Calculated properties

[DFT (r2SCAN)] TiTa2Be2 intermetallic (space group P4/mbm, no. 127), no spin: mean atomic volume = 13.9 Å^3/atom
[DFT (r2SCAN)] CsNa2Pb2Cl7 (space group P4/mmm): mean atomic volume = 30.8 Å^3/atom
[hybrid DFT (HSE06)] Cs3N5O4 (space group Imm2, no. 44): mean atomic volume = 26.4 Å^3/atom
[r2SCAN+rVV10] thallium erbium bromide (Tl3ErBr6) (space group C2, no. 5): mean atomic volume = 37.6 Å^3/atom
[HSEsol] barium titanium nitride (BaTiN2) (space group I-42d, no. 122): mean atomic volume = 16.4 Å^3/atom
[DFT (PBE)] MgPd2In (space group Fm-3m): mean atomic volume = 17.1 Å^3/atom
[DFT (r2SCAN)] tungsten molybdenum oxide (WMoO6) (space group R3, no. 146): mean atomic volume = 13.5 Å^3/atom
[r2SCAN+rVV10] potassium sodium vanadium nitride (KNaV2N4) (space group P4/nmm, no. 129): mean atomic volume = 13.4 Å^3/atom
[DFT (PBE)] Ti2CuBe3 (space group R-3m): mean atomic volume = 11.7 Å^3/atom
[r2SCAN+rVV10] Ba2Pb intermetallic (space group Fm-3m, no. 225): mean atomic volume = 49.8 Å^3/atom
[r2SCAN+rVV10] iron gallium nitride (FeGa4N5) (space group I-4m2, no. 119): mean atomic volume = 11.3 Å^3/atom
[r2SCAN+rVV10] cesium lead bromide (Cs3PbBr5) (space group C2/c, no. 15): mean atomic volume = 41.5 Å^3/atom
[DFT (r2SCAN)] lutetium cobalt silicide (LuCoSi) (space group P-62m, no. 189): mean atomic volume = 16.2 Å^3/atom
[hybrid DFT (HSE06)] Dion–Jacobson perovskite Nb3Sr2RbO10: mean atomic volume = 14.7 Å^3/atom [experiment: volume = 14.48 Å³/atom (diffraction)]
[DFT (r2SCAN)] copper nickel palladium telluride (CuNi2Pd3Te4) (space group Cm, no. 8), no spin: mean atomic volume = 18.6 Å^3/atom
[DFT (r2SCAN)] copper manganese iron sulfide (Cu2MnFeS4) (space group Pmn21, no. 31): mean atomic volume = 18.7 Å^3/atom